ScGaAl$_{2}$N$_{4}$ (space group Pm, no. 6), -1.5% (100) biaxial strain | hybrid DFT (HSE06) | calculated band gap 4.50 eV
Rb$_{2}$LiIrI$_{4}$Br$_{2}$ (space group C2/m, no. 12) | r2SCAN+SOC | energy of formation -1.25 eV/atom
ZrPt$_{8}$ (space group I4/mmm, no. 139) | rev-vdW-DF2 | density of states within about 0.2 eV of the Fermi level 0.932 states/eV per atom
CaZnOS (space group P63mc) | DFT-PBEsol | lowest optical phonon at the zone centre (negative if imaginary) 68.62 cm⁻¹ | mean electronic relative permittivity 4.939 | long-wavelength refractive index (mean over directions) 2.222 | birefringence (extraordinary less ordinary index) -0.171
Zr$_{4}$C$_{3}$O (space group Pm$\bar{3}$m, no. 221) | TM (remark: doubtful: the cell and its end members may not have kept one structure) | energy of mixing from ZrC and ZrO in the Fm-3m structure -120.9 meV/atom
Cd$_{3}$HgSb$_{4}$As$_{3}$P (space group R3m, no. 160) | hybrid DFT (HSE06) | calculated band gap 0.00 eV
Hg2Cd4S3Se3 (space group P3m1) | Stillinger-Weber (force field) (remark: without LO-TO splitting) | top optical phonon 364 cm-1
Ag$_{3}$Co (space group I4/mmm, no. 139) | DFT (r2SCAN) (remark: not the ground state) | calculated band gap 0.00 eV
CdLa3O (space group Pm-3m), +2% uniaxial strain along [110], other dimensions held | DFT-PBEsol | energy relative to the unstrained cell 3.362 meV/atom | uniaxial stress, positive in tension 2.171 GPa
Ca$_{2}$PtO$_{4}$ (space group Cmmm, no. 65) | r2SCAN+D3(BJ)-ATM | lowest optical phonon at the zone centre (negative if imaginary) 120.0 cm⁻¹ | mean electronic relative permittivity 4.119 | long-wavelength refractive index (mean over directions) 2.030
Ag$_{3}$AsO$_{4}$ (space group P$\bar{4}$3n, no. 218) | MACE-MPA-0 (machine-learned potential) | volume 15.3 Å³/atom; vs experimental value: volume = 14.31 Å³/atom (diffraction)
InGa2AlP4 (space group Cm) | DD-r2SCANH | calculated band gap 2.33 eV
CsCl-type RuSi (space group Pm$\bar{3}$m, no. 221) | DFT (r2SCAN) | lattice constant a 2.913 Å | density 8.676 g/cm³ | mean distance to the nearest neighbour 2.523 Å | shortest distance from Si to its first shell of neighbours 2.523 Å | longest distance from Si to its first shell of neighbours 2.523 Å; vs experimental value: a = 2.909 Å (CsCl type), density = 8.5 g/cm³ (β, B2)
Ca2NiPtIn4 (space group Amm2) | DFT-PBEsol | bulk modulus 71 GPa
InAl$_{5}$As$_{3}$Sb$_{3}$ (space group P3m1, no. 156), -0.5% (11$\bar{2}$0) biaxial strain | sX-LDA | calculated smallest direct gap 0.655 eV
CaY$_{2}$AlO (space group P4/mmm, no. 123) | DFT-PBEsol | volume 20.7 Å³/atom
La$_{2}$PdCu (space group P4/mmm, no. 123) | PET-OMat-S (machine-learned potential) | energy of formation -0.43 eV/atom
Sr2GaNbO6 (space group Fm-3m) | DFT-PBEsol | energy of formation -2.79 eV/atom
ordered Cd$_{0.8}$Hg$_{0.2}$Te (space group Imm2, no. 44) | DFT-PBEsol | transverse speed of sound in a polycrystal 1.505 km/s | elastic Debye temperature 155.1 K
KClF$_{6}$ (space group R$\bar{3}$, no. 148) | DFT (r2SCAN) (remark: doubtful: two programs disagree under PBEsol) | lowest optical phonon at the zone centre (negative if imaginary) 65.50 cm⁻¹
α-Ti (space group P63/mmc), +3% shear strain between [11-20] and [1-100] | GFN1-xTB (tight binding) (remark: without LO-TO splitting) | top optical phonon 303 cm-1
YTaO$_{4}$ (space group Cmc2$_{1}$, no. 36) | RS-DDH | calculated band gap 5.75 eV; vs experimental value: YTaO4 (phase not stated): optical gap = 5.0 eV (luminescence excitation spectrum)
BaCaSr$_{4}$In$_{2}$O$_{2}$ (space group I4/mmm, no. 139), shear strain of +3.38% between the [001] and [100] directions | DFT (r2SCAN) (remark: without LO-TO splitting) | top optical phonon 303 cm-1
tetragonal KN3 (space group I4/mcm) | MACE-MPA-0 (machine-learned potential) | energy of formation -0.23 eV/atom; vs experimental value: formation enthalpy = -0.33 kcal/mol